Calculated properties

DFT-PBEsol gives Mo5Fe3 in No. 65 a near-Fermi-level density of states (DOS, window half-width ≈ 0.2 eV) of 0.891 states/eV per atom, a spin polarization P close to the Fermi level of 33.01 % and a max. atomic spin moment ms of 1.889 Bohr magnetons. DFT-r2SCAN predicts that Ti2Cu3Ag3 in No. 25 ((001) biaxial strain, ε = +2.4%) has a longest Ti–neighbour distance in the first coordination sphere of 2.920 Å and a perpendicular strain ε⊥ along the (001) normal of -2.046 %. DFT-PBEsol gives yttrium orthoaluminate perovskite ((001) biaxial strain, ε = -0.5%) an effective mass of electrons of 1.51 m₀. DFT-r2SCAN predicts that Ca2Au6In in Fm-3m has a formation energy of -0.51 eV per atom. AM05 gives Au2CdGeSe2Te2 in No. 42 (remark: doubtful: it includes the strain energy of another functional's geometry) a formation energy of -0.12 eV per atom. MN12-SX predicts that C2H10N2OSe3W in P21/c has a theoretical minimum vertical band gap of 2.909 eV. DFT-r2SCAN gives Cu2HgSiS2Se2 in No. 42 a minimum optical phonon frequency ω_min at the Γ point (imaginary modes negative) of 30.78 1/cm. As measured, FeSi (P213) has a bulk modulus of 173 GPa (B20, ultrasonic spectroscopy). DFT-r2SCAN predicts that ε-FeSi in P213 has a bulk modulus of 244 GPa. Experiment gives C3H4I2O2 (P21/c) at ambient pressure a volume of 16.35 Å³/atom (130 K, diffraction). r2SCAN+D3(BJ)-ATM predicts that C3H4I2O2 in No. 14 (pressurized to 1 GPa) has a V/N of 15.1 Å³ per atom. DFT-r2SCAN predicts that Sc3Pt4Zn2 in No. 12 has a bulk modulus of 127 GPa. DFT-PBEsol predicts that ordered Sc0.2Al0.8N in No. 71 ((001) biaxial strain, ε = -1.2%) has a V/N of 8.8 Å³ per atom. DFT-r2SCAN predicts that Ti4IrNiAl6 in No. 44 has a near-Fermi-level density of states (DOS, window half-width ≈ 0.4 eV) of 0.644 states/eV per atom.